DFT results

ScMnSi (P4/nmm, No. 129) / SevenNet-l3i5 (machine-learned potential) / average volume per atom 16.3 Å^3/atom
Ca$_3$SiO (Imma, No. 74) / PBEsol+D3 / average volume per atom 19.9 Å^3/atom [measured: Ca3SiO (Pnma): volume 20.98 Å³/atom (diffraction)]